* Cs₂Rb₂Ag₂PAs (Pm, monoclinic): MACE-MPA-0 (machine-learned potential) compression modulus 18 GPa
* RbNa₂AsCl₆ (R3̄, rhombohedral): SevenNet-l3i5+D3(BJ) (machine-learned potential) compression modulus 14 GPa
* In2AlPSb2 (Pm): PET-OMAD-S (machine-learned potential) compression modulus 50 GPa
* Cd₃ZnTe₂Se₂ (C2, monoclinic): PET-OMat-S (machine-learned potential) compression modulus 41 GPa
* MgZr₂In (I4/mmm, tetragonal): PET-OMat-S (machine-learned potential) compression modulus 76 GPa
* Cd₃O₂S (Cc, monoclinic): MACE-MPA-0+D3(BJ) (machine-learned potential) compression modulus 83 GPa
* Ti2MoCr3 (P4/mmm): DFT (PBEsol) compression modulus 204 GPa
* Cs2SrSn2S4 (C2/m): PET-OMat-S (machine-learned potential) compression modulus 19 GPa
* Rb₄KI₅ (I4/mmm, tetragonal): DFT (PBEsol) compression modulus 11 GPa
* In₇P₆As (R3m, rhombohedral): DFT (PBEsol) compression modulus 65 GPa
* Sc₂CoRh₃Sn₂ (Fmmm, orthorhombic): DFT (r2SCAN) compression modulus 163 GPa
* NaLi3H12Si8O24 (P1): MACE-MPA-0 (machine-learned potential) compression modulus 34 GPa
* Ru₃Ir₃Co (R3m, rhombohedral): PET-OMat-S (machine-learned potential) compression modulus 285 GPa
* Sr₃CaO₄ (Pm3̄m, cubic): DFT (PBEsol) compression modulus 98 GPa
* CaPd2In7 (I4/mmm): PET-OMat-S (machine-learned potential) compression modulus 54 GPa
* Pd4Pt2AlIn (I4/mmm): hybrid DFT (HSE06) compression modulus 186 GPa
* Ca₂AuP (Cm, monoclinic): DFT (PBEsol) (remark: doubtful: it relaxed to a cell whose proportions differ from the given one's by over 8%) compression modulus 42 GPa
* MoSe3 (Cmcm): r²SCAN+rVV10 compression modulus 40 GPa
* Zr2Si (P-62m): PET-MAD-S 1.6 (machine-learned potential) compression modulus 112 GPa
* InAlS3 (Cmc21): rVV10 compression modulus 40 GPa
* BaV₂CoO₈ (P3̄, trigonal): DFT (PBEsol) (remark: doubtful) compression modulus 35 GPa
* Ga₆P₅As (C2, monoclinic): hybrid DFT (HSE06) compression modulus 85 GPa
* CaMnRuGe₂ (I4̄m2, tetragonal): DFT (PBEsol) compression modulus 106 GPa
* Ti₂Mo₂N₃ (I4/mmm, tetragonal): DFT (PBEsol) compression modulus 307 GPa
* YAl (Pm-3m): SevenNet-0 (machine-learned potential) compression modulus 61 GPa
* scheelite-type yttrium arsenate (I4₁/a, tetragonal): DFT (PBEsol) compression modulus 156 GPa [observed: bulk modulus 149 GPa (powder, 295 K, synchrotron XRD in a diamond-anvil cell)]
* Y₂ScZr₃N₆ (C2/m, monoclinic): DFT (PBEsol) compression modulus 224 GPa
* Ti₂Se₃ (R3̄c, rhombohedral): DFT (PBEsol) compression modulus 89 GPa
* YSc₃C₂S₂ (P3m1, trigonal): DFT (PBEsol) compression modulus 128 GPa
* Mo₂SeTe₃ (Pm, monoclinic): rVV10 compression modulus 40 GPa
* AgAu3In8 (P422): DFT (r2SCAN) compression modulus 69 GPa
* Ru₄Ni (Immm, orthorhombic): DFT (PBEsol) compression modulus 316 GPa